DFT results

Formula; Space group; System; Method; Remark; Result; experiment
beta-zinc diphosphide; P21/c; -; DFT-r2SCAN; -; volume 19.6 Å³ per atom; ZnP2 (P41212): volume 19.99 Å³/atom (diffraction)
SrK2TeI2; Ibam; -; r2SCAN+rVV10; -; electron effective mass 0.61 electron masses; -
Nb3Ru2O10; P42/mnm; -; DFT-r2SCAN; -; "density 6.29 g/cm³; energy above competing phases 15 meV/atom; cohesive energy 6.32 eV/atom; states at Fermi level 0.20 per eV per atom"; -
MnY8Sr3F32; Pm; -; r2SCAN0; -; "density 4.80 g/cm³; energy above competing phases 44 meV/atom"; -
ReCa9O9; P4/mmm; -; DFT-r2SCAN; -; calculated band gap 0.00 eV; -
LiBiO4H2; C2/c; (100) slab; r2SCAN+D4; -; surface energy 0.37 J/m²; -
TaHfTh2ON5; Pc; (10-1) slab; DFT-r2SCAN; -; surface energy 1.79 J/m²; -
Rh3LiO6; I41/amd; -; DFT-r2SCAN; -; "density 5.86 g/cm³; energy above competing phases 74 meV/atom; cohesive energy 4.57 eV/atom; states at Fermi level 0.41 per eV per atom"; -
SnPt5CsTe2; Cmmm; -; DFT-PBEsol; -; "shear modulus 21 GPa; Young's modulus 56 GPa"; -
ceria (ceric oxide); -; -; DFT-r2SCAN; -; volume 13.4 Å³ per atom; volume 13.18 Å³/atom (298 K, diffraction)
Ba8MgMn3O12; Pm; (011) surface; DFT-r2SCAN; on the MgMnO2 side of (011), next to Ba and O; energy of H2's fragments side by side in r2SCAN -0.43 eV; -
GdSi23O47F; P1; -; DFT-r2SCAN; -; volume 13.0 Å³ per atom; -
Zr3Si2As4; Pmm2; -; DFT-r2SCAN; -; formation energy -0.88 eV per atom; -
In7HfV7O32C; Cm; -; a learned potential, harmonic, on a structure that the potential relaxed and DFT didn't; -; "lowest optical phonon at Γ (negative if imaginary) by a learned potential 60 cm⁻¹; highest phonon at Γ without the LO shift by a learned potential 1135 cm⁻¹; lowest phonon among the waves that double the cell (negative if imaginary) by a learned potential 43 cm⁻¹; most imaginary phonon (negative, or 0 if there is none) by a learned potential 0 cm⁻¹; top of the phonon spectrum by a learned potential 1152 cm⁻¹; mean phonon frequency by a learned potential 412 cm⁻¹"; -
cadmium dichloride (CdCl2); R-3m; -; r2SCAN+rVV10; -; "density 4.11 g/cm³; energy above competing phases -123 meV/atom; cohesive energy 2.75 eV/atom"; density 4.047 g/cm³ (hexagonal, 298 K), cohesive energy 2.57 eV per atom (heats of formation)
C4H4I2; P-1; -; r2SCAN+rVV10; -; volume 16.2 Å³ per atom; volume 16.56 Å³/atom (90 K, diffraction)
Ga2IrNiTh; P4/nmm; -; DFT-r2SCAN; -; shear modulus 53 GPa; -
HgPbLi2Te4; I-42m; -; r2SCANh; -; "calculated least direct gap 0.70 eV; density 5.77 g/cm³; energy above competing phases 106 meV/atom"; -
AlRuCoSi; P4/nmm; -; DFT-r2SCAN; the magnetic order is undecided; magnetic moment 0.12 μB per atom; -
silver monoiodide (AgI); P4/nmm; (001) slab; r2SCAN+rVV10; -; ionization energy 5.11 eV; -
Al8Cu4Dy; I4/mmm; -; DFT-r2SCAN; -; formation energy -0.34 eV per atom; -
SrCu16Be7SnSi7Te32; P-42m; -; HSEsol; -; calculated band gap 0.77 eV; -
Zr2Cd3; I4/mmm; -; DFT-r2SCAN; -; formation energy -0.14 eV per atom; -
GaGeH3CO3; P-31c; -; DFT-HSE06; -; calculated least direct gap 5.58 eV; -
WNbB; Cmcm; (151) slab; DFT-r2SCAN; -; work function 3.93 eV; -
RhPtP4; P21/c; -; DFT-r2SCAN; -; calculated band gap 0.00 eV; -
Rb8Ce2GdTaS12; C2; -; r2SCAN+rVV10; -; formation energy -1.69 eV per atom; -
Ga15TlAs16; I-43m; -; DFT-r2SCAN; -; volume 23.2 Å³ per atom; -
MgRbP; P4/nmm; -; DFT-r2SCAN; -; volume 26.8 Å³ per atom; -
PbAu2Ca6Cs2Sb3; P4mm; -; r2SCAN+rVV10; -; bulk modulus 29 GPa; -
Sn2InCd4Li8SbTe16; P-4m2; Ag at an interstitial site (Ag_{i}); r2SCAN+rVV10; may include the filling of a band; binding energy of one added Ag atom -0.03 eV; -
ZrSc7As8; Fm-3m; -; DFT-r2SCAN; -; "density 5.10 g/cm³; energy above competing phases -2 meV/atom; cohesive energy 5.12 eV/atom; states at Fermi level 0.17 per eV per atom"; -